Calculated properties

| Crystal | Space group | System | experiment | Theory | Remark | Result |
|---|---|---|---|---|---|---|
| Na3Mn2Sn2 | No. 191 | double counting: fixed, kelvin: 600 | - | PBEsol+DMFT at 600 K with a fixed double counting, paramagnetic | - | paramagnet's gap by DMFT 0.0 eV; paramagnet's largest lasting local moment along one axis by DMFT 4.3 μB; largest instantaneous local moment along one axis by DMFT 4.33 μB |
| Ta3Ir | No. 223 | - | - | r2SCAN meta-GGA | - | density 17.98 g/cm³; energy above competing phases -136 meV/atom; cohesive energy 8.29 eV/atom; states at Fermi level 0.30 per eV per atom |
| MnCoGe2 | No. 31 | - | - | DFT (PBE) | - | density 7.63 g/cm³; energy above competing phases 67 meV/atom; cohesive energy 4.19 eV/atom; states at Fermi level 0.51 per eV per atom |
| lead tetrafluoride (PbF4) | No. 139 | - | volume 14.48 Å³/atom (diffraction) | r2SCAN+rVV10 | - | volume 14.2 Å³/atom |
| CsAgFeF6 | No. 76 | - | - | r2SCAN+rVV10 | - | density 4.57 g/cm³; energy above competing phases 20 meV/atom; cohesive energy 3.92 eV/atom |
| Cu3ScGeSe4 | No. 215 | - | - | r2SCAN meta-GGA | - | volume 23.1 Å³/atom |
| RbCrF6 | R-3 | - | - | r2SCAN+U | - | density 3.49 g/cm³; energy above competing phases -64 meV/atom |
| ordered Mg0.5Zn0.5P2 | No. 14 | - | - | DD-RSH-CAM with spin-orbit coupling | - | computed excess of the least direct gap over the band gap by DD-RSH-CAM 0.01 eV |
| ordered ScGa0.5Al0.5 | No. 63 | - | - | r2SCAN meta-GGA | the magnetic order is undecided | net magnetic moment 0.10 μB/atom |
| CaMoO3 | No. 14 | - | - | r2SCAN+U | - | largest altermagnetic splitting 0.36 eV; mean altermagnetic splitting 0.069 eV; lead of the best altermagnetic order over the best other 2.1 meV per magnetic atom |
| Cu2IO6 | No. 15 | - | - | r2SCAN+rVV10 | - | density 6.00 g/cm³; cohesive energy 3.43 eV/atom |
| CuBr | Fm-3m | - | CuBr (F-43m): volume 23.03 Å³/atom (diffraction) | r2SCAN meta-GGA | - | volume 19.2 Å³/atom |